Computed values

* L21 AlCo2Ti: rev-vdW-DF2 spin magnetic moment μS on the cobalt atom 0.59 Bohr magnetons; vs measured: ordered moment = 0.35 μB (for Co)
* copper cobalt tin sulphide (Cu2CoSnS4) (I-42m, tetragonal): GGA-PBEsol spin magnetic moment μS on the cobalt atom 1.76 Bohr magnetons
* hcp cobalt metal (P6_3/mmc, hexagonal): optB88-vdW spin magnetic moment μS on the cobalt atom 1.65 Bohr magnetons; vs measured: ordered moment = 1.71 μB (powder, for Co)
* CoGa3 (P42/mnm): rev-vdW-DF2 spin magnetic moment μS on the cobalt atom 0.00 Bohr magnetons
* Co2MnSn (Fm-3m, cubic): r2SCAN+rVV10 spin magnetic moment μS on the cobalt atom 1.06 Bohr magnetons, spin magnetic moment μS on the manganese atom 3.38 Bohr magnetons; vs measured: ordered moment = 0.75 μB (L2_1, for Co), ordered moment = 3.6 μB (L2_1, for Mn)
* corundum-type Co4Nb2O9: HSE spin magnetic moment μS on the cobalt atom 2.62 Bohr magnetons; vs measured: ordered moment = 2.52 μB (trigonal, for Co, neutron diffraction)
* B2Co3Lu (P6/mmm, hexagonal): BLYP spin magnetic moment μS on the cobalt atom 0.00 Bohr magnetons
* CoTa2O6 (P42/mnm): LDA spin magnetic moment μS on the cobalt atom 2.40 Bohr magnetons
* CdI2-type cobalt dibromide: vdW-DF2 spin magnetic moment μS on the cobalt atom 2.46 Bohr magnetons; vs measured: ordered moment = 2.8 μB (for Co, neutron diffraction)
* Co2SiTi (Fm-3m, cubic): r2SCAN0 spin magnetic moment μS on the cobalt atom 1.53 Bohr magnetons, spin magnetic moment μS on the titanium atom 0.52 Bohr magnetons
* cobalt thiophosphate (CoPS3) (C2/m, monoclinic): B3LYP (remark: it relaxed far from the starting structure) spin magnetic moment μS on the cobalt atom 2.57 Bohr magnetons; vs measured: ordered moment = 3.5 μB (monoclinic layered, single crystal, for Co, 10 K, single-crystal neutron diffraction)
* B20 cobalt monosilicide (P2_13, cubic): optB88-vdW spin magnetic moment μS on the cobalt atom 0.00 Bohr magnetons
* B2Co3Y (P6/mmm, hexagonal): r2SCAN+D3 spin magnetic moment μS on the cobalt atom 0.60 Bohr magnetons
* Al5Co2 (P6_3/mmc, hexagonal): vdW-DF2 spin magnetic moment μS on the cobalt atom 0.00 Bohr magnetons
* CoS2 (Pa-3): HSE06+D3 spin magnetic moment μS on the cobalt atom 1.03 Bohr magnetons; vs measured: ordered moment = 0.9 μB (pyrite, for Co, 2 K)
* double perovskite Ba2CoO6W: LDA spin magnetic moment μS on the cobalt atom 2.46 Bohr magnetons; vs measured: ordered moment = 2 μB (cubic double perovskite, rock-salt ordered, powder, for Co, 2 K, neutron diffraction)